KAs2Te (P21/m) | r2SCANh | calculated bandgap energy 1.61 eV
kesterite Cu2ZnGeS4 (I-4) | HSE06 | calculated bandgap energy 1.91 eV [expt.: optical gap = 1.85 eV (kesterite, powder, 298 K, direct-transition Tauc plot, synthesized with 5% sulfur excess, diffuse reflectance)]
ThPt₂Ge₂ (P4/nmm) | r²SCAN | cell volume per atom 19.1 A^3/atom
ordered TiI₁.₅Cl₁.₅ (Cm) | r2SCAN+U | calculated bandgap energy 1.51 eV
BaSrZn₂Sn₂ (P6̄m2) | r²SCAN | net magnetization 0.00 Bohr magnetons per atom
YIrH₆ (R3̄m) | the RPA on formation and cohesion (on PBE's orbitals) | E_f (RPA) -0.43 eV/atom | RPA cohesive energy 3.56 eV/atom
PN3S2Cl4 (P21/m) | r2SCAN+D4 | heat of formation -0.17 eV/atom
double perovskite barium manganese tungstate | r2SCAN+rVV10 | net magnetization 0.00 Bohr magnetons per atom
elpasolite cesium sodium lanthanum chloride | r²SCAN | high-frequency dielectric constant ε∞ (r2SCAN) 2.66
MnFeCoPt (F4̄3m), double counting: fixed, kelvin: 600 | PBEsol+DMFT at 600 K with a fixed double counting | percentage of magnetic-ion-derived states at the poorer edge of the DMFT gap Eg, reported as 0 if Eg is zero or set by a wide band 0.0 %
K₂Na₂PdSe₄ (Cmmm) | HSE06 | calculated bandgap energy 0.41 eV
copper manganite (C2/m) | r²SCAN | density 5.50 g cm⁻³ | energy relative to competing phases 16 meV per atom | cohesive energy of the solid 4.81 eV/atom | N(EF) 0.28 per eV per atom [expt.: CuMn2O4 (Fd-3m): density = 5270 kg/m³]
BaSc₂OF₆ (Cmcm) | r²SCAN | B0 101 GPa
Sc2TiPt5 (I4/mmm) | PBE | cell volume per atom 16.4 A^3/atom
Ti₂CN (I4₁/amd) | r²SCAN | density 5.16 g cm⁻³ | cohesive energy of the solid 6.95 eV/atom | N(EF) 0.31 per eV per atom
La₂CI₂ (P3̄m1) | PBE | calculated bandgap energy 0.36 eV
C4A3 (I4̄3m) | r²SCAN | heat of formation -3.28 eV/atom
Ca₄Mn₃SnO₁₂ (P2₁/c) | r2SCAN+U | heat of formation -2.53 eV/atom
Li₂Pd₂PtS₄ (C2/m) | r2SCAN+rVV10 | density 6.05 g cm⁻³ | cohesive energy of the solid 4.16 eV/atom
HSF (P4̄) | r2SCAN+D4 | density 2.18 g cm⁻³
RaPbO3 (Imma) | r²SCAN | cell volume per atom 16.3 A^3/atom
LiPbGaF₆ (P3̄1c) | PBE0 | cell volume per atom 13.8 A^3/atom
Sr₂OsO₆ (Cmcm) | a learned potential, on a structure that the potential relaxed and DFT didn't | MLIP-relaxed volume (no DFT relaxation) 12.52 A^3/atom | MLFF formation energy E_form of the MLFF-optimised structure without DFT re-optimisation -2.018 eV/atom | MLIP energy above competing phases (MLIP-relaxed structure, no DFT relaxation) 12 meV per atom
Mo₂Cl₉ (P1) | r2SCAN+U+rVV10 | net magnetization 0.00 Bohr magnetons per atom
CsZnScSe₃ (Cmcm) | r2SCAN+rVV10 | net magnetization 0.00 Bohr magnetons per atom
SmMn6Ge6 (P6/mmm) | r²SCAN (remark: 4f moments left out) | net magnetization 0.00 Bohr magnetons per atom
Mn₅O₈ (C2/m) | PBEsol+DMFT at 600 K | share of the density of states projected onto magnetic ions at the poorer edge of that gap 61 %
CsBa2Th2NbO9 (P-3m1) | HSE06 | heat of formation -3.12 eV/atom
Hg₂CdO₂(SO₄) (P1̄) | PBE | cell volume per atom 15.7 A^3/atom [expt.: volume = 14.59 Å³/atom (diffraction)]
FePdCl6 (C2) | r2SCAN+U+rVV10 | heat of formation -0.66 eV/atom
nickel monotelluride (R3̄m) | r2SCAN+rVV10 | cell volume per atom 21.0 A^3/atom [expt.: NiTe (P63/mmc): volume = 18.15 Å³/atom (diffraction)]
potassium hexafluorotantalate(V) (Fm3̄m) | r²SCAN | heat of formation -3.50 eV/atom